Calculated properties

Within PBEsol+SOC, Pt2NiGa (I4/mmm) is found to have a magnetization M of 0.07 μB per atom.

Within DFT (PBEsol), Ni<sub>2</sub>Co<sub>3</sub>Fe<sub>3</sub> (P2/c, #13) ((2+2) SL) is found to have a magnetization M of 1.70 μB per atom.

KRbGd2Se2S2 (P2/m) (1 + 1 superlattice) was studied in DFT (PBEsol), where its magnetization M equals 1.75 μB per atom.

Within DFT (PBEsol), PtNiTiSc<sub>3</sub> (P4/mmm, #123) ((1+1) SL) (remark: doubtful) is found to have a magnetization M of 0.00 μB per atom.

VHfSe<sub>4</sub> (P-3m1, #164) ((2+2) SL) was studied in r2SCAN+D3(BJ), where its magnetization M equals 0.18 μB per atom.

Within DFT-LDA, Heusler AlCo<sub>2</sub>Nb is found to have a magnetization M of 0.41 μB per atom. When it is measured, the saturation moment per atom is 0.338 μB (at 4.2 or 5 K).

Within r2SCAN meta-GGA, Cu<sub>3</sub>Ni<sub>4</sub>Mn (P4/mmm, #123) is found to have a magnetization M of 0.64 μB per atom.

A sheet of FeCl2 (two layers, parallel, Cl over a deeper Cl) was studied in HSEsol, where its magnetization M equals 1.33 μB per atom.

KGdSeS (P2/m) was studied in MGGAC, where its magnetization M equals 1.75 μB per atom.

AuFeY<sub>2</sub> (P4/mmm, #123) was studied in DFT-LDA (remark: doubtful), where its magnetization M equals 0.00 μB per atom.

Within r2SCAN meta-GGA, Cu<sub>5</sub>Mn (Amm2, #38) (remark: not the ground state) is found to have a magnetization M of 0.70 μB per atom.

NiCuU<sub>2</sub>P<sub>4</sub> (P-4m2, #115) ((1+1) SL) was studied in AM05, where its magnetization M equals 0.38 μB per atom.

Cd<sub>2</sub>Pd<sub>3</sub>Ni<sub>3</sub> (P-6m2, #187) ((1+1) SL) was studied in DFT (PBEsol), where its magnetization M equals 0.23 μB per atom.

Within PBEsol+U, americium(III) iodide (P6<sub>3</sub>/m, #176) is found to have a magnetization M of 1.50 μB per atom.

Fe<sub>2</sub>YLaC<sub>4</sub> (P1, #1) ((2+2) SL) was studied in r2SCAN meta-GGA, where its magnetization M equals 0.33 μB per atom.

Within HSE06 hybrid DFT, HfCrC<sub>2</sub> (I4<sub>1</sub>/amd, #141) is found to have a magnetization M of 0.47 μB per atom.

Within WC, Ni<sub>4</sub>Co<sub>2</sub>MoMn (P4/mmm, #123) ((1+1) SL) is found to have a magnetization M of 0.60 μB per atom.

NiPt<sub>3</sub>Fe<sub>2</sub> (P4/mmm, #123) was studied in r2SCAN meta-GGA, where its magnetization M equals 1.39 μB per atom.

Within rSCAN, ZnMnSr<sub>2</sub>O<sub>2</sub>S<sub>2</sub> (P3m1, #156) is found to have a magnetization M of 0.62 μB per atom.

CuSrBaO<sub>3</sub> (Pmmn, #59) ((2+2) SL) was studied in r2SCAN+rVV10 (remark: doubtful), where its magnetization M equals 0.04 μB per atom.

HfTi<sub>2</sub>CrN<sub>4</sub> (Cm, #8) was studied in HSE06 hybrid DFT (remark: doubtful), where its magnetization M equals 0.12 μB per atom.

Within DFT (PBEsol), AgEuAs (P6<sub>3</sub>/mmc, #194) is found to have a magnetization M of 2.33 μB per atom. As measured, it has a saturation moment per atom of 2.25 μB (single crystal, in a saturating field, along c, 2 K, dc magnetization at 9 T).

AlRuFeP (Pmm2, #25) ((1+1) SL) was studied in HSE06 hybrid DFT (remark: doubtful: the cell isn't fully relaxed), where its magnetization M equals 0.53 μB per atom.

Within HSE06 hybrid DFT, TmAl3 (Pm-3m) is found to have a magnetization M of 0.26 μB per atom.